Q: What does HSE give for Nb3W2Mo (P2/m) (+2.25% uniaxial strain along [001])?
A: The volume is 17 Å³ per atom.

Task: estimate the SCAN+rVV10 result for Cd$_2$BiSbO$_6$ (R-3).
Answer: volume 14 Å³ per atom

Q: What does GGA-PBEsol give for AgPbCl$_3$ (silver lead chloride) (Pm)?
A: The volume is 32 Å³ per atom.

Task: estimate the SevenNet-0 (machine-learned potential) result for RbNaPtF$_6$ (rubidium sodium platinum fluoride) (P312).
Answer: volume 19 Å³ per atom

Q: What does r²SCAN give for NaCdPO$_4$ (I-4)?
A: The volume is 15 Å³ per atom.
Experimentally, NaCdPO4 (Pna21) has a volume of 12.71 Å³/atom (diffraction).

Q: What does MACE-MPA-0 (machine-learned potential) give for Z-phase TaCrN (biaxial ε$_∥$ = -1.5%, (001) plane)?
A: The volume is 11 Å³ per atom.

Q: What does HSE06+D3(BJ) give for SnPt$_3$S$_6$Se$_2$ (P3m1)?
A: The volume is 19 Å³ per atom.

Q: What does HSE give for VNbMoP3 (R3) (+1.6% biaxial strain in the (0001) plane)?
A: The volume is 15 Å³ per atom.